Computed values

Compound	Symmetry	experiment	Functional	Result
GaP (gallium phosphide)	-	highest zone-centre phonon = 364.2 cm⁻¹ (far-infrared ellipsometry)	DFT-HSE06	ω_max(Γ) in HSE06 without LO-TO splitting 362 cm-1; HSE06 Raman efficiency of the most intense line between 150 and 450 cm⁻¹ 580.2 10⁻⁹ per cm and steradian; total Raman scattering efficiency in the 150–450 cm⁻¹ range (HSE06, LO modes excluded) 580.2 10⁻⁹ per cm and steradian; HSE06 peak area of the strongest Raman mode in the 150–450 cm⁻¹ region, normalized to the area of the entire spectrum 100 %; Raman shift of the strongest line from 150 to 450 cm⁻¹ calculated with HSE06 362 cm-1
2H-AgCoO2	P63/mmc	-	DFT-HSE06	ω_max(Γ) in HSE06 without LO-TO splitting 713 cm-1; Raman scattering efficiency of the strongest peak above 50 cm⁻¹ (HSE06) 208.8 10⁻⁹ per cm and steradian; total Raman dS/dΩ (HSE06, non-LO modes with ω > 50 cm⁻¹) 338.2 10⁻⁹ per cm and steradian; area of the most intense Raman band as a percentage of the total spectral area (HSE06) 62 %; frequency of the highest-intensity Raman-active mode at the HSE06 level 517 cm-1
BaAgScTe3	Cmcm	-	DFT-HSE06	ω_max(Γ) in HSE06 without LO-TO splitting 208 cm-1; Raman scattering efficiency of the strongest peak above 50 cm⁻¹ (HSE06) 424.7 10⁻⁹ per cm and steradian; total Raman dS/dΩ (HSE06, non-LO modes with ω > 50 cm⁻¹) 1996.7 10⁻⁹ per cm and steradian; area of the most intense Raman band as a percentage of the total spectral area (HSE06) 21 %
Cu3SrGe4O12	No. 204	-	DFT-HSE06	ω_max(Γ) in HSE06 without LO-TO splitting 724 cm-1; IR intensity of the strongest mode (HSE06) 4886 km/mol per formula unit; volume-normalized sum of all IR mode intensities calculated with HSE06 80.21 km/mol per Å³; HSE06-calculated ratio of the strongest infrared line's strength to the summed strength of all lines 32 %